DFT results

Calculations on Al in an interstitial position (Al_i) in O4SnZr (Cmmm) with the study of a defect (r²SCAN, against HSE06's band edges, with one trapped carrier's self-interaction removed) yield a defect's formation energy in mid-gap, under the growth that favours it of -0.52 eV and an interstitial's formation energy in mid-gap, from its element of -4.58 eV.

With DFT (r2SCAN), we obtain for interstitial H in c-Zr3N4 (I-43d) (remark: in a cell of 28 atoms) a volume that one added H atom takes up of 7.8 Å³.

Calculations on Al4AuErSi2 (R-3m) with DFT (r2SCAN) yield a mean energy of a set of vacancies of 1.44 eV.

Calculations on the (011) surface of B31 nickel monosilicide with the study of adsorption in the RPA (on RPBE's orbitals and structures) yield an energy of CO on one atom less that at its best other site, in the RPA of -0.34 eV and an energy of H on one atom less that at its best other site, in the RPA of -0.67 eV.

With r²SCAN+rVV10, we obtain for BiHoSe3 (Pnma) (remark: 4f levels left out) a calculated band gap of 1.3 eV.

Calculations on brownmillerite GaO5ScSr2 with DFT (r2SCAN) yield a formation energy of -3.1 eV/atom.

Calculations on AsSc2Se (P6_3/mmc) with DFT-PBEsol yield a bulk modulus of 91 GPa.

With DFT (r2SCAN), we obtain for the (10-10) surface of La3Ir2 (R-3) a surface energy of 0.8 J/m2.

Calculations on Cu2Pd3Se4 (P2_1/c) with DFT (r2SCAN) yield a calculated band gap of 0.0 eV.

Calculations on the (11-1) surface of Zr5N6 (C2/m) with DFT (LDA) yield a surface energy of 2.0 J/m2.

With DFT (r2SCAN), we obtain for the (01-1) surface of Ge5O24TiZn12 (P1) a surface energy of 1.1 J/m2.

Calculations on the (331) surface of Laves phase Bi2K with r²SCAN+rVV10 yield a surface energy of 0.3 J/m2.

Calculations on LuTaRu2 (Fm-3m) with DFT (r2SCAN) yield a bulk modulus of 204 GPa.

With hybrid DFT (HSE06), we obtain for Zn8TeSe7 (F-43m) a formation energy of -0.8 eV/atom.

With r²SCAN+rVV10, we obtain for Cd2Se3Zn (Cc) a magnetic moment of 0.0 μB/atom.

Calculations on Sc2NbNi9 (P4/mmm) with DFT (r2SCAN) yield a volume of 12 Å³/atom.

Calculations on PtScSn (P-62c) with r²SCAN+rVV10 yield a formation energy of -1.1 eV/atom.

With DFT (r2SCAN), we obtain for La3AlC3 (Pnma) a formation energy of -0.2 eV/atom.

With DFT (r2SCAN), we obtain for the (01-11) surface of quartz (silica) (P3_221) an ionization potential of 8.3 eV. As measured, SiO2 (amorphous) has an ionisation energy of 9.4 eV.

Calculations on InAl4Sb5 (I-4) with DFT (r2SCAN) yield a density of 4.53 g/cm³, an energy above competing phases of 1 meV/atom and a cohesive energy of 3.21 eV/atom.

With DFT (r2SCAN), we obtain for MnCdBi (P4/nmm) a largest atomic moment of 4.14 μB, a magnetisation of 0.00 T, a size of the spin polarisation at Fermi level of 0.00 % and a lead of parallel spins over the best other order of -16 meV per magnetic atom.

With hybrid DFT (HSE06), we obtain for GeTe4Zr (Cmc2_1) a calculated least direct gap of 0.91 eV.

Calculations on S32SnY16Zn7 (P-43m) with r²SCAN, harmonic yield a lowest optical phonon at Γ (negative if imaginary) by r2SCAN of 54 cm⁻¹, a highest phonon at Γ without the LO shift by r2SCAN of 336 cm⁻¹, a lowest phonon among the waves that double the cell (negative if imaginary) by r2SCAN of 37 cm⁻¹, a most imaginary phonon (negative, or 0 if there is none) by r2SCAN of 0 cm⁻¹, a top of the phonon spectrum by r2SCAN of 347 cm⁻¹ and a mean phonon frequency by r2SCAN of 191 cm⁻¹.

With hybrid DFT (HSE06), we obtain for Gd3O6Y (Ia-3) a magnetic moment of 0.0 μB/atom.

With optB86b-vdW, we obtain for HgRb2Te2 (Ibam) a calculated band gap of 1.3 eV.

Calculations on hafnium molybdate (P-31c) (scheme: MBD-FI, parts: layers) with HSE06+TS (on r²SCAN+D4's structures) yield an exfoliation energy in HSE06+TS of 38.7 meV/Å².

Calculations on the (21-30) surface of BGe3Nb5 (P6_3/mcm) with DFT (r2SCAN) yield a work function of 4.5 eV.

With DFT (r2SCAN), we obtain for La4N5Y (I4/m) a volume of 18 Å³/atom.

With DFT (r2SCAN), we obtain for YMoN2 (C2/m) a calculated band gap of 0.0 eV.

Calculations on YAB (YAl3(BO3)4) (R32) with QSGW yield a calculated band gap of 10.4 eV. As measured, it has an optical gap of 7.29 eV (vacuum-ultraviolet transmission cutoff).

Calculations on the (10-10) surface of eta-MgZn2 (P6_3/mmc) (slab: large) with DFT (r2SCAN) yield an adsorption energy of Cl by r2SCAN of -2.11 eV, an adsorption energy of OH by r2SCAN of -1.68 eV and an adsorption energy of Cl less that of OH by r2SCAN of -0.428 eV.

Calculations on the (130) surface of AsHf2Zr (Cmcm) with RPBE (remark: on (130), with the saddle 3.09 eV below the gas) yield a barrier to splitting gaseous CO in RPBE of 0.00 eV.